First-principles data

defect chalcopyrite HgAl2S4, in the HgGa2S4 lattice
functional: r²SCAN
mean distance to the nearest neighbour: 2.304 Å
mean distance from the Al site to its 4 nearest neighbours: 2.260 Å

intermetallic Ag6AlBi (#25)
functional: PET-MAD-S 1.6 (machine-learned potential)
shear modulus (Hill average): 17.64 GPa
Young's modulus (Hill average): 49.46 GPa
Poisson's ratio (Hill average): 0.402
longitudinal speed of sound in a polycrystal: 3.323 km/s
transverse speed of sound in a polycrystal: 1.343 km/s
elastic Debye temperature: 170.4 K

AgAlO2 (silver aluminate) (#107), under 8 GPa
functional: PBE+D3(BJ)
volume: 12.9 Å³/atom
measured: AgAlO2 (P63/mmc) at ambient pressure: volume 11.09 Å³/atom (diffraction)

PbSiGe2 (#115)
functional: SevenNet-l3i5 (machine-learned potential)
elastic constant C44: 22.08 GPa
Poisson's ratio (Hill average): 0.361
longitudinal speed of sound in a polycrystal: 3.941 km/s
transverse speed of sound in a polycrystal: 1.839 km/s
elastic Debye temperature: 205.4 K

Cs2O6IBr (#8)
functional: PBEsol
remark: doubtful
calculated smallest direct gap: 3.083 eV

intermetallic FeIr2Sn3 (#65)
functional: PBEsol
density of states within about 0.2 eV of the Fermi level: 0.853 states/eV per atom
spin polarisation near the Fermi level: -63.32 %
largest spin moment on one atom: 1.669 μB

Cd3HgTe2Se2 (#6)
functional: r²SCAN
mean electron mass: 0.06 m_e

cesium nickel cadmium oxide (Cs6NiCdO2) (#187), biaxially strained by -1.5% in the (10-10) plane
functional: PBE
remark: doubtful: the cells may be in different spin or electronic states, so their differences needn't come from the stated change
net moment: 0.00 μB/atom

ScTlSe2 (R-3m), -3.6% uniaxial strain along [0001], other dimensions held
functional: PET-OMat-S (machine-learned potential)
energy relative to the unstrained cell: 9.003 meV/atom
uniaxial stress, positive in tension: -3.102 GPa

SnSi7 (Pm)
functional: r²SCAN
remark: doubtful: the gap is so narrow that the bands may be crossed or inverted
calculated smallest direct gap: 0.262 eV

Cu2Ga2S3Se (#5), ordered, space group C2, 42% unlike pairs
functional: PBEsol
density: 4.813 g/cm³
mean distance to the nearest neighbour: 2.285 Å
lattice constant a: 7.577 Å
lattice constant b: 10.63 Å
lattice constant c: 7.571 Å
β of the conventional cell: 90.20 °

InGa2PBi2 (#119)
functional: LDA
remark: without LO-TO splitting
top optical phonon: 293 cm-1

InGa5P3As3 (#156), under 1.5 GPa
functional: LDA
calculated smallest direct gap: 0.365 eV

MoReS4 (Cm), -0.5% biaxial strain in the (100) plane
functional: PBE+D3(BJ)
longest distance from Mo to its first shell of neighbours: 2.441 Å
strain normal to the (100) plane: 0.361 %

intermetallic Mn6Pd7Al13 (#148)
functional: PBE
largest spin moment on one atom: 2.800 μB

GeSi2O6 (#21), under uniaxial strain of +1% in the [010] direction
functional: PBE
energy relative to the unstrained cell: 0.337 meV/atom
uniaxial stress, positive in tension: 0.820 GPa

SnGe4Te5 (#8), biaxially strained by -1.2% in the (001) plane
functional: HSE06@PBE
remark: doubtful: the step to a band edge, which was taken from another method's bands, may not hold here
calculated smallest direct gap: 0.788 eV

orthorhombic perovskite lanthanum indate
functional: PBE
calculated smallest direct gap: 2.719 eV

magnesium cadmium oxide (MgCd3O4) (#156)
functional: PBE
elastic constant C33: 144.5 GPa
elastic constant C44: 20.35 GPa

Zn2STe (#115)
functional: PBEsol
lowest optical phonon at the zone centre (negative if imaginary): 67.25 cm⁻¹

full-Heusler MnNi2Ge, under 5 GPa
functional: SCAN
density of states within about 0.2 eV of the Fermi level: 0.521 states/eV per atom
mean Fermi velocity: 5.174 10⁵ m/s
spin polarisation near the Fermi level: -18.36 %
largest spin moment on one atom: 3.748 μB

MgAl2O4 (R3m), -1% biaxial strain in the (0001) plane
functional: PBE
calculated band gap: 4.46 eV

wurtzite cadmium telluride
functional: PET-MAD-S 1.6 (machine-learned potential)
energy relative to the rocksalt structure: -160.8 meV/atom

wurtzite gallium nitride (#186)
functional: LDA
lowest optical phonon at the zone centre (negative if imaginary): 139.1 cm⁻¹

yttrium indium aluminum nitride (Y6InAlN8) (#12), under uniaxial strain of -0.75% in the [100] direction
functional: PBEsol
energy relative to the unstrained cell: 0.693 meV/atom
uniaxial stress, positive in tension: -2.227 GPa

purple plague (AuAl2) (#225), under uniaxial strain of +0.8% in the [001] direction
functional: PBEsol
lowest optical phonon at the zone centre (negative if imaginary): 228.7 cm⁻¹

tantalum niobium nitride (TaNb3N4) (#187), under uniaxial strain of +1.5% in the [0001] direction
functional: PBE
remark: doubtful
density of states within about 0.2 eV of the Fermi level: 0.077 states/eV per atom

ZrTiN2 (R-3m)
functional: PBEsol
lattice constant a: 3.103 Å
lattice constant c: 30.41 Å
density: 6.565 g/cm³
mean distance to the nearest neighbour: 2.182 Å
shortest distance from N to its first shell of neighbours: 2.143 Å
longest distance from N to its first shell of neighbours: 2.248 Å

molybdenum fluoride (Mo2F5) (#15)
functional: PBEsol
remark: not the ground state
energy of formation: -1.74 eV/atom

tantalum niobium oxide (TaNbO5) (#8), biaxially strained by -1.5% in the (001) plane
functional: r²SCAN
lattice constant a: 8.251 Å
lattice constant b: 6.707 Å
lattice constant c: 5.514 Å
density: 4.871 g/cm³
mean distance to the nearest neighbour: 1.852 Å
shortest distance from Ta to its first shell of neighbours: 1.825 Å

strontium titanium tin oxide (Sr2TiSnO6) (#225), biaxially strained by +2% in the (001) plane
functional: PBEsol
density: 5.603 g/cm³
mean distance to the nearest neighbour: 2.135 Å
shortest distance from Ti to its first shell of neighbours: 1.916 Å
longest distance from Ti to its first shell of neighbours: 1.983 Å
strain normal to the (001) plane: -1.121 %

BaCrSTe (Pmm2)
functional: PBEsol
energy of formation: -0.98 eV/atom